crystal & space group & case & functional & remark & result & lab value \\
\hline
Mo$_{6}$IrCu & P4/mmm, No. 123 & - & LDA & - & density of electronic states g(E) within roughly 0.2 eV on either side of the Fermi level 0.754 states/eV per atom & - \\
Be$_{2}$C$_{3}$ & Pnnm, No. 58 & - & GGA-PBEsol & - & enthalpy of formation 0.34 eV/atom & - \\
Pd2Ga2Ge & P-3m1 & - & GGA-PBEsol & - & ρλ figure of merit for basal-plane transport 11.89 10⁻¹⁶ Ω m²; ρλ product along [001] 23.44 10⁻¹⁶ Ω m²; Poisson's ratio (Voigt–Reuss–Hill average) 0.364; aggregate compressional wave velocity V$_{P}$ 4.515 km/s; isotropic aggregate V$_{S}$ 2.085 km/s; elastic Debye temperature θ$_{D}$ 275.7 K & - \\
Pb$_{5}$CdS$_{6}$ & P$\bar{3}$m1, No. 164 & - & HSE & - & enthalpy of formation -0.57 eV/atom & - \\
Y$_{3}$GaN & Pm$\bar{3}$m, No. 221 & [001] axis strained by +1.6%, remaining dimensions unchanged & r²SCAN+SOC & - & density of electronic states g(E) within roughly 0.2 eV on either side of the Fermi level 0.376 states/eV per atom; energy relative to the unstrained structure 3.257 meV atom⁻¹; uniaxial stress (+ tensile, − compressive) 2.993 GPa & - \\
ordered Ga$_{0.4}$Al$_{0.6}$P$_{0.6}$As$_{0.4}$ & R3m, No. 160 & +1% (0001) biaxial strain & r²SCAN+rVV10 & - & energy relative to the unstrained structure 2.511 meV atom⁻¹; average in-plane stress (σ$_{xx}$ + σ$_{yy}$)/2 (tensile > 0) 1.867 GPa & - \\
CdCaTe2 & P4/mmm & - & vdW-DF3-opt1 & - & C$_{13}$ 24.16 GPa; C$_{33}$ 89.33 GPa; C$_{44}$ 14.40 GPa; Poisson's ratio (Voigt–Reuss–Hill average) 0.297; aggregate compressional wave velocity V$_{P}$ 3.617 km/s; isotropic aggregate V$_{S}$ 1.944 km/s & - \\
CaPbHfZrO$_{6}$ & Cm, No. 8 & - & SevenNet-l3i5 (machine-learned potential) & - & atomic volume 13.9 Å³/atom & - \\
CaHgBr$_{2}$ & R$\bar{3}$m, No. 166 & - & GGA-PBEsol & - & elastic Debye temperature θ$_{D}$ 98.64 K & - \\
BaSrMg & F-43m & - & AM05 & - & enthalpy of formation 0.18 eV/atom & - \\
Bi2S2Se & R-3m & -0.8% uniaxial strain along [1-100] & HSE06+D3(BJ) & without LO-TO splitting & highest optical phonon frequency at Γ 275 cm-1 & - \\
Ba$_{2}$Ca$_{3}$Bi$_{2}$O$_{2}$ & P$\bar{4}$m2, No. 115 & - & WC & - & electron band mass 0.14 m_e & - \\
LaZrBi & P4/nmm, No. 129 & - & HSE & - & min. optical phonon freq. at Γ (imag. as negative) 64.14 cm-1 & - \\
CaLaAgS$_{3}$ & P2$_{1}$/m, No. 11 & - & PET-OMat-S (machine-learned potential) & without LO-TO splitting & highest optical phonon frequency at Γ 282 cm-1 & - \\
BaPbTe$_{2}$ & R$\bar{3}$m, No. 166 & - & GGA-PBEsol & - & elastic Debye temperature θ$_{D}$ 170.4 K & - \\
Ba$_{2}$CaZn$_{3}$O$_{3}$S$_{3}$ & R3, No. 146 & - & DD-r²SCANH & - & calculated band gap 4.45 eV & - \\
NaBeAs & P4/nmm, No. 129 & - & r²SCAN & - & atomic volume 17.2 Å³/atom & NaBeAs (P63/mmc): volume 18.85 Å³/atom (diffraction) \\
silver tetrachloroaurate (AgAuCl$_{4}$) & C2/c, No. 15 & -2% (001) biaxial strain & rVV10 & - & min. optical phonon freq. at Γ (imag. as negative) 28.75 cm-1 & - \\
SrIrGe$_{2}$ & R$\bar{3}$m, No. 166 & +1.5% (0001) biaxial strain & GGA-PBEsol & without LO-TO splitting & highest optical phonon frequency at Γ 190 cm-1 & - \\
SrTa$_{2}$S$_{6}$ & P$\bar{3}$1m, No. 162 & - & r²SCAN & - & enthalpy of formation -1.40 eV/atom & - \\
HfC$_{2}$ & P6/mmm, No. 191 & - & r²SCAN & - & enthalpy of formation 0.77 eV/atom & - \\
MgFeF$_{6}$ & R$\bar{3}$, No. 148 & - & PBEsol+SOC & - & density of electronic states g(E) within roughly 0.2 eV on either side of the Fermi level 0.620 states/eV per atom; maximum spin magnetic moment on a single atom 3.245 μB; largest absolute orbital contribution to an atom's magnetic moment 0.004 μB & - \\
ordered Hf$_{0.5}$Zr$_{0.5}$O$_{2}$ & I4$_{1}$/a, No. 88 & - & GGA-PBEsol & without LO-TO splitting & highest optical phonon frequency at Γ 694 cm-1 & - \\
Cr$_{2}$IrAu$_{5}$ & I4/mmm, No. 139 & - & HSE & - & density of electronic states g(E) within roughly 0.2 eV on either side of the Fermi level 0.357 states/eV per atom; spin polarization near E$_{F}$ 60.58 %; maximum spin magnetic moment on a single atom 3.989 μB & - \\
ordered Ga$_{0.75}$Al$_{0.25}$As$_{0.5}$P$_{0.5}$ & Pmm2, No. 25 & - & SCAN+rVV10 & - & atomic volume 21.4 Å³/atom & - \\
Hf2VSe4Te2 & P3m1 & - & r²SCAN+D3(BJ) & - & min. optical phonon freq. at Γ (imag. as negative) 17.09 cm-1 & - \\
Hf$_{2}$MoIn & P4/mmm, No. 123 & - & optB86b-vdW & - & enthalpy of formation -0.23 eV/atom & - \\
GeO2 & Pna21 & -1% uniaxial strain along [100] & r²SCAN & - & atomic volume 15.3 Å³/atom & unstrained GeO2 (P42/mnm): volume 9.22 Å³/atom (diffraction) \\
TiSiN$_{2}$O & Cc, No. 9 & - & MVS & doubtful & directional harmonic mean hole mass ⟨1/m$_{h}$*⟩⁻¹ 2.600 m_e & - \\
LaIr$_{2}$B$_{2}$ & Fddd, No. 70 & - & optB88-vdW & - & density of electronic states g(E) within roughly 0.2 eV on either side of the Fermi level 0.447 states/eV per atom & - \\
TaNbAu10 & C2/m & - & OFR2 & - & enthalpy of formation 0.04 eV/atom & - \\
NbSTe & P3m1, No. 156 & keeping the VSTe lattice & HSE & - & calculated band gap 0.00 eV & - \\